In2AlGaAs2Bi2 (space group Pmm2), periodic 1/1 multilayer by PBEsol → cell volume per atom 29.8 Å³/atom
IrPtCo2Si4 (space group Pm), 1 + 1 superlattice by MACE-MPA-0 (machine-learned potential) → cell volume per atom 13.3 Å³/atom
4H-metallic silver by r²SCAN → cell volume per atom 17.3 Å³/atom [lab value: volume 18.04 Å³/atom (diffraction)]
HfZrV2Si2Ge2 (space group Pmm2), 1 + 1 superlattice by LDA → cell volume per atom 15.5 Å³/atom
HfVO4 (space group P-421m), periodic 2/2 multilayer by r²SCAN → cell volume per atom 11.1 Å³/atom
Co2Zn2O2TeSe (space group P3m1), periodic 2/2 multilayer by PBEsol → cell volume per atom 16.4 Å³/atom
TaNbSb4 (space group P2/c), periodic 2/2 multilayer by PBEsol → cell volume per atom 22.2 Å³/atom
CsLuS2 (space group R-3m) by BLYP → cell volume per atom 29.9 Å³/atom
HfSn3Se4S4 (space group Cm), periodic 2/2 multilayer by PBE+D3(BJ) → cell volume per atom 24.0 Å³/atom
PdPtAu2 (space group P-6m2), 4 + 4 superlattice by LDA → cell volume per atom 15.6 Å³/atom
Al2Ga2SbAs3 (space group P3m1), periodic 2/2 multilayer by PBEsol → cell volume per atom 24.2 Å³/atom
alpha-cristobalite gallium(III) phosphate by PBE → cell volume per atom 14.1 Å³/atom [lab value: volume 13.89 Å³/atom (diffraction)]
ZnSnO2 (space group P4/nmm), periodic 4/4 multilayer by LDA → cell volume per atom 13.6 Å³/atom
hexagonal antiperovskite Ba3NBi by PBE → cell volume per atom 35.5 Å³/atom
YAuZn (space group I4mm) by PW91 → cell volume per atom 20.9 Å³/atom
NiWNb2Mo4 (space group P4/mmm), 1 + 1 superlattice by PET-OMat-S (machine-learned potential) → cell volume per atom 15.9 Å³/atom
Ga3AlSb2As2 (space group Pmm2), periodic 2/2 multilayer by r²SCAN → cell volume per atom 25.8 Å³/atom
cubic SrTiO3 (space group Pm-3m) by PBE → cell volume per atom 12.2 Å³/atom [lab value: volume 11.91 Å³/atom (diffraction)]
Sn4TeSeS6 (space group C2), periodic 2/2 multilayer by PET-OMat-S+D3(BJ) (machine-learned potential) (remark: doubtful: it relaxed to a cell whose proportions differ from the given one's by over 8%) → cell volume per atom 28.3 Å³/atom
PdPtSi2 (space group P21/m), periodic 1/1 multilayer by MACE-MPA-0 (machine-learned potential) → cell volume per atom 15.0 Å³/atom
zinc blende gallium monophosphide by PBE → cell volume per atom 20.9 Å³/atom [lab value: volume 20.24 Å³/atom (diffraction)]
TiZrN2 (space group P-6m2) by PBEsol → cell volume per atom 10.5 Å³/atom
Pd2CoNiGe2Si2 (space group Pm), 2 + 2 superlattice by PBEsol → cell volume per atom 13.8 Å³/atom
Cs2PtC2 (space group P-3m1) by PBE → cell volume per atom 30.2 Å³/atom [lab value: volume 28.71 Å³/atom (diffraction)]
TiAu (space group P-3m1), periodic 4/4 multilayer by MACE-MPA-0 (machine-learned potential) → cell volume per atom 17.7 Å³/atom [lab value: TiAu (Pm-3m): volume 17.23 Å³/atom (diffraction)]
Sc4AlGaN6 (space group P4/mmm), periodic 1/1 multilayer by SevenNet-0 (machine-learned potential) → cell volume per atom 10.7 Å³/atom
TaNbC (space group P3m1) by SCAN → cell volume per atom 13.8 Å³/atom
FeCo3 (space group Pmm2) by PET-OMat-S (machine-learned potential) → cell volume per atom 10.7 Å³/atom
HfTiN (space group Pmn21) by vdW-DF-cx → cell volume per atom 13.7 Å³/atom
TmFe2SiGe (space group I4mm), 1 + 1 superlattice by PBE → cell volume per atom 15.5 Å³/atom
Be2IBr3 (space group Cm) by r²SCAN+D3(BJ) → cell volume per atom 28.9 Å³/atom
Ta2CuAgS4 (space group P3m1), 1 + 1 superlattice by MACE-MPA-0 (machine-learned potential) → cell volume per atom 17.7 Å³/atom